Computed values

CuAu-ordered GaAlN2 [P-4m2] (at 2.5 GPa) was studied in r2SCAN, where its calculated energy gap equals 3.45 eV. monoclinic Si3 Sn1 [P2/m] was studied in r²SCAN+SOC, where its calculated energy gap equals 0.00 eV. Within PBEsol+DMFT, cubic Co1 Ni4 Pd1 [F-43m] is found to have a calculated energy gap of 0.00 eV. monoclinic Al1 Ba3 In3 Pt3 Zn2 [Cm] was studied in LDA, where its calculated energy gap equals 0.00 eV. Within PBEsol, rhombohedral Al5 As1 Sb4 [R3m] (-0.8% (0001) biaxial strain) is found to have a calculated energy gap of 0.42 eV. rhombohedral Hg1 Mg3 Se2 Te2 [R3m] was studied in TM, where its calculated energy gap equals 0.69 eV. hexagonal magnesium diiodide (MgI2) [P6_3mc] was studied in HSE06+D3(BJ), where its calculated energy gap equals 4.24 eV. Y2CuGe [Amm2] was studied in HSE06, where its calculated energy gap equals 0.00 eV. Within r²SCAN+SOC, body-centered cubic elemental tantalum is found to have a calculated energy gap of 0.00 eV. In the lab, Ta (Im-3m) shows a band gap of 0 eV (a metal, no gap). tetragonal As1 Cu2 La1 P1 [I4mm] (in the LaRu2AsP lattice) was studied in SCAN, where its calculated energy gap equals 0.00 eV. Within PBEsol, β-trilithium nitride [P6_3/mmc] is found to have a calculated energy gap of 1.20 eV. In the lab, Li3N (P6/mmm) shows a band gap of 2.2 eV (300 K). SrBaSeTe [R3m] was studied in PBEsol, where its calculated energy gap equals 1.51 eV.